## Hf3Zr4Sn [Pmm2], ε_[001] = +1.5%, uniaxial
RPBE results
N(E) within ~0.2 eV of EF: 0.964 states/eV per atom

## BaZrAl8 [C2/m]
r²SCAN results
N(E) within ~0.2 eV of EF: 0.344 states/eV per atom

## ordered Hf0.75Zr0.25C [Cmmm], ε_[100] = +3%, uniaxial
PBE results
N(E) within ~0.2 eV of EF: 0.144 states/eV per atom

## fcc Pd
PBE results
N(E) within ~0.2 eV of EF: 2.228 states/eV per atom
average Fermi velocity: 2.760 10⁵ m/s
modulus of rigidity (Hill average): 43.15 GPa
Hill Young's modulus EH: 119.3 GPa
c11: 201.0 GPa
c12: 153.0 GPa
lab value: shear modulus = 50 GPa, Young's modulus = 121 GPa (isotropic mean value), C11 = 227.1 GPa (single crystal, 300 K), C12 = 176.1 GPa (fcc)

## AgInSi [I4mm]
r²SCAN results
N(E) within ~0.2 eV of EF: 0.383 states/eV per atom
average Fermi velocity: 10.93 10⁵ m/s

## AuInSn2 [P-3m1]
r2SCAN+rVV10 results
N(E) within ~0.2 eV of EF: 0.344 states/eV per atom
average Fermi velocity: 9.792 10⁵ m/s

## SrAu5 [P6/mmm]
revPBE results
remark: doubtful
N(E) within ~0.2 eV of EF: 0.398 states/eV per atom

## Ag2CuPb [Pmn2_1]
PBEsol results
N(E) within ~0.2 eV of EF: 0.275 states/eV per atom

## Na [Im-3m]
PW91 results
N(E) within ~0.2 eV of EF: 0.438 states/eV per atom
average Fermi velocity: 11.19 10⁵ m/s
Drude plasma energy ħω_p averaged over directions: 6.173 eV
orientation-averaged ρλ product: 14.07 10⁻¹⁶ Ω m²
lab value: plasma energy = 5.91 eV (from optical plasma edge, core polarisation neglected)

## Ge [P63/mmc]
r²SCAN results
N(E) within ~0.2 eV of EF: 0.425 states/eV per atom

## CdCu2O3 [P3m1]
revPBE results
remark: doubtful: the smearing may have much effect on the result
N(E) within ~0.2 eV of EF: 1.000 states/eV per atom
maximum spin magnetic moment on a single atom: 0.001 μ_B

## CrNiSe2 [P-3m1]
r²SCAN results
N(E) within ~0.2 eV of EF: 0.607 states/eV per atom
average Fermi velocity: 2.539 10⁵ m/s
spin polarization near the Fermi level: -82.57 %
maximum spin magnetic moment on a single atom: 2.852 μ_B